Calculations on NaSrNiF6 (P-31c) with r²SCAN yield a maximum local spin moment of 1.000 μ_B.

With GFN1-xTB (tight binding), we obtain for hexagonal SnSi₂ (#191) (remark: doubtful: it relaxed to a cell whose proportions differ from the given one's by over 8%) a cell volume per atom of 17.1 Å^3/atom.

With LDA, we obtain for Ga3Al3N4Sb2 (P3m1) (at 2 GPa) a calculated energy gap of 0.00 eV.

Calculations on tetragonal Zr₂Zn (#139) with PBE yield a bulk modulus of 98 GPa.

Calculations on Mg2SiO4 (P-3m1) (at 7.5 GPa) with PBE yield an enthalpy difference with respect to the Pnma structure of 65.78 meV/atom.

With PBE, we obtain for trigonal HgSiN₂ (#156) (+2.4% (112̄0) biaxial strain) a lattice constant a of 3.176 angstrom, a c of 6.102 angstrom, a mass density of 8.174 g/cc, an average nearest-neighbor distance of 1.868 angstrom, a shortest Si–neighbor distance in the first coordination shell of 1.652 angstrom and a longest Si bond length in the first coordination shell of 1.652 angstrom.

With PBEsol, we obtain for cubic silver(I) arsenate (Ag₃AsO₄) (#218) a cell volume per atom of 14.2 Å^3/atom. When it is measured, the volume is 14.31 Å³/atom (diffraction).

Calculations on orthorhombic MgZnO₂ (#46) (+2.25% [010] uniaxial strain, lateral dimensions fixed) with MACE-MPA-0 (machine-learned potential) yield an elastic strain energy of 3.676 meV/atom and a σ_uniaxial (tensile > 0) of 4.176 GPa.

With r²SCAN, we obtain for orthorhombic Ga₈P₃As₅ (#38) a cell volume per atom of 21.8 Å^3/atom.

Calculations on Li2MnO2 (P-3m1) (+1.5% uniaxial strain along [0001]) with PBEsol yield a net spin moment of 1.00 μ_B/atom.

With PBEsol, we obtain for cubic Mg₄SnSiO₈ (#216) (-2.4% (001) biaxial strain) a cell volume per atom of 10.2 Å^3/atom.

With r²SCAN, we obtain for monoclinic Y₂GeSiO₇ (#8) (+1.5% uniaxial deformation along [001]) (remark: doubtful) a harmonic mean of the directional hole effective masses of 3.158 m_e.

Calculations on orthorhombic PdHg₂Zn (#25) (+3% equibiaxial strain in (001), other strain components zero) with PET-OMat-S (machine-learned potential) yield an elastic strain energy of 14.47 meV/atom and a direction-averaged in-plane stress σip (positive for tension) of 3.668 GPa.

With PBE+D3(BJ), we obtain for trigonal Li₂CaZrO₄ (#164) a mass density of 3.352 g/cc, an average nearest-neighbor distance of 2.080 angstrom, a lattice constant a of 3.247 angstrom, a c of 11.35 angstrom and a ⟨dNN⟩ (Zr site, 6-fold coordination) of 2.114 angstrom.

Calculations on hexagonal SbNbS₄ (#187) with PBE+D3(BJ) yield a mean density of states in a window of roughly ±0.2 eV centred on EF of 0.665 states/eV per atom.

Calculations on trigonal GaAlN₂ (#156) with LDA yield a total-energy difference E − E_R3m of -11.28 meV/atom.

Calculations on orthorhombic TaRe (#65) (-0.5% uniaxial deformation along [010]) with LDA yield a mean density of states in a window of roughly ±0.2 eV centred on EF of 0.519 states/eV per atom, a mean magnitude of the group velocity on the Fermi surface of 7.160 10⁵ m/s, an elastic strain energy of 0.440 meV/atom and a σ_uniaxial (tensile > 0) of -1.825 GPa.

Calculations on AgCuIn (P3m1) with SevenNet-l3i5 (machine-learned potential) yield an elastic stiffness constant C11 of 89.56 GPa, an elastic stiffness constant C12 of 106.4 GPa, an elastic stiffness constant C13 of 78.89 GPa, an elastic stiffness constant C33 of 95.57 GPa and an elastic stiffness constant C44 of -33.15 GPa.

With PET-MAD-S 1.6 (machine-learned potential), we obtain for monoclinic Ge₂Sb₂Se₅ (#8) a heat of formation of -0.18 eV per atom.

Calculations on SnSiGe2 (R3m) with PET-OMAD-S (machine-learned potential) yield an E − E(P3m1 order, 33% unlike pairs) of 0.422 meV/atom.

Calculations on orthorhombic W₃MoSe₈ (#44) (-2.25% (010) biaxial strain) with GFN1-xTB (tight binding) yield a cell volume per atom of 18.3 Å^3/atom.

With LDA, we obtain for hexagonal ScBN₂ (#189) a heat of formation of -1.17 eV per atom.

With PBE, we obtain for CrFeZnTl (P4mm) (remark: not the ground state; doubtful) a c of 6.057 angstrom.

With WC, we obtain for tetragonal CdZnSe₂ (#115) a calculated direct gap Eg,dir of 0.698 eV. Experimentally, CdZnSe2 (alloy, F-43m) has a band gap of 2.1 eV (experimental value quoted from Adachi's 2009 compilation).

With PBE, we obtain for tetragonal Zr₃TiO₈ (#121) (+1.5% equibiaxial strain in (001), other strain components zero) (remark: doubtful) a harmonic mean of the directional hole effective masses of 1.779 m_e.

With PBE, we obtain for cubic SZO a heat of formation of -3.26 eV per atom. Experiment gives SrZrO3 (Pnma) a formation enthalpy of -1767.3 kJ/mol (298 K).

With PBE+D3(BJ), we obtain for hexagonal AlBNAs (#187) a lattice constant a of 3.257 angstrom, a c of 6.483 angstrom, a mass density of 3.532 g/cc and an average nearest-neighbor distance of 1.881 angstrom.

With PBEsol, we obtain for orthorhombic GeSi₂O₆ (#21) (-1% (001) biaxial strain) a lattice constant a of 5.092 angstrom, a lattice constant b of 8.958 angstrom, a c of 5.739 angstrom, a mass density of 2.852 g/cc, an average nearest-neighbor distance of 1.628 angstrom and a shortest Si–neighbor distance in the first coordination shell of 1.612 angstrom.

Calculations on NaCu3O2 (R-3m) (at 5 GPa) with MACE-MPA-0 (machine-learned potential) yield a cell volume per atom of 13.9 Å^3/atom.

With PBEsol, we obtain for monoclinic YScGaN₃ (#8) (-1% (001) biaxial strain) a harmonic mean of the directional hole effective masses of 0.353 m_e, an elastic strain energy of 2.978 meV/atom and a direction-averaged in-plane stress σip (positive for tension) of -3.910 GPa.

Calculations on trigonal W₂SSe₃ (#156) (-1.5% uniaxial deformation along [11̄00]) with PBE+D3(BJ) (remark: without LO-TO splitting) yield an ω_max(Γ) of 415 cm^-1.

With PBE, we obtain for Nb7Co6 (R-3m) a mean density of states in a window of roughly ±0.4 eV centred on EF of 1.111 states/eV per atom.